| crystal | symmetry | case | observed | method | result |
|---|---|---|---|---|---|
| MgCdSe2 | R3m, #160 | - | - | PBEsol | volume 27.1 Å³ per atom |
| Cu3AgIn | Cm, #8 | - | - | PBEsol | lowest optical phonon at the zone centre (negative if imaginary) 92.92 cm⁻¹ |
| LuBiO2 | R-3m, #166 | - | - | PBEsol | volume 17.3 Å³ per atom |
| CaAsH | P2_1/m, #11 | - | - | GW (G₀W₀@r²SCAN) | computed band gap 1.63 eV |
| Sn2Ge5C | Cmm2, #35 | +1.6% biaxial strain in (100), no Poisson relaxation | - | PBEsol | lowest optical phonon at the zone centre (negative if imaginary) 58.78 cm⁻¹ |
| YRhTe | F-43m | - | - | LDA | elastic constant C44 49.60 GPa; Poisson's ratio (Hill average) 0.307; longitudinal speed of sound in a polycrystal 4.803 km/s; transverse speed of sound in a polycrystal 2.534 km/s; elastic Debye temperature 302.4 K |
| wurtzite AlN | P63mc | +2% uniaxial strain along [0001] | unstrained AlN (P63mc): refractive index 2.2 | HSE06+BSE | refractive index at 589 nm with excitons 2.238 |
| AgGaSe2 | P-4m2 | - | AgGaSe2 (I-42d): thermal conductivity 1.1 W/(m K) (single crystal, in the basal plane), thermal conductivity 1 W/(m K) (single crystal, along c); AgGaSe2 (chalcopyrite, I-42d): thermal conductivity 0.011 W/(cm K) (single crystal) | r2SCAN | lowest optical phonon at the zone centre (negative if imaginary) 37.16 cm⁻¹; mean lattice thermal conductivity at 300 K 1.530 W/(m K); lattice thermal conductivity across the c axis at 300 K 1.757 W/(m K); lattice thermal conductivity along the c axis at 300 K 1.075 W/(m K); mean lattice thermal conductivity at 300 K with a single isotope of each element 1.539 W/(m K) |
| LaCuS2 | P3m1, #156 | shear strain of +1.5% between the [0001] and [1-100] directions | - | HISS | computed band gap 3.10 eV |
| FeSi | Pm-3m | +1% biaxial strain in the (111) plane | - | rev-vdW-DF2 | volume 10.5 Å³ per atom |
| Ca4Zn | I4/mmm | on the lattice of Sr4Zn | - | PET-OMAD-S (machine-learned potential) | lowest optical phonon at the zone centre (negative if imaginary) 47.13 cm⁻¹ |
| VPt5 | Cmmm, #65 | lattice parameters set to TiPt5 values | - | LDA | density of states within about 0.2 eV of the Fermi level 1.219 states/eV per atom; spin polarisation near the Fermi level 15.30 %; largest spin moment on one atom 0.451 μB |
| Al3BN2P2 | P-4m2 | - | - | LDA | energy of formation -0.94 eV per atom |
| Pd9Cd2In | P-3m1 | - | - | PBEsol | energy of formation -0.31 eV per atom |
| HfNb2N3 | P-6m2, #187 | - | - | MS2 | energy of formation -1.42 eV per atom |
| TaCuPtPd | I-4m2, #119 | - | - | HSE06 | volume 14.7 Å³ per atom |
| Cr4Mg | I4/m, #87 | - | - | PBEsol | density of states within about 0.2 eV of the Fermi level 0.852 states/eV per atom; shear modulus (Hill average) 55.95 GPa; Young's modulus (Hill average) 152.8 GPa; elastic constant C11 246.6 GPa; elastic constant C12 170.9 GPa; elastic constant C13 126.7 GPa |
| K2AgIrCl6 | P-3m1, #164 | - | - | SCAN | hole mass (harmonic mean over directions) 1.997 m_e |
| Heusler MnFe2Si | - | -1.6% biaxial strain parallel to (110) | unstrained MnFe2Si (Fm-3m): saturation moment per atom 0.65 μB (magnetization) | MVS | net moment 1.60 μB per atom |
| Pb4ZnS4Te | Imm2 | - | - | HSE06 | energy of formation -0.38 eV per atom |
| Mg4ZnO5 | Immm, #71 | -2% biaxial strain parallel to (010) | - | LDA | volume 8.9 Å³ per atom |
| GaAl3PAs3 | Amm2, #38 | -3% biaxial strain parallel to (001) | - | HSE06 | computed smallest direct gap 2.072 eV |
| zincblende CdTe | - | shear strain of +3% between the [001] and [110] directions | - | r2SCAN | lowest optical phonon at the zone centre (negative if imaginary) 135.1 cm⁻¹ |
| L21 TiCu2Al | - | - | - | HSE06 | energy of formation -0.30 eV per atom |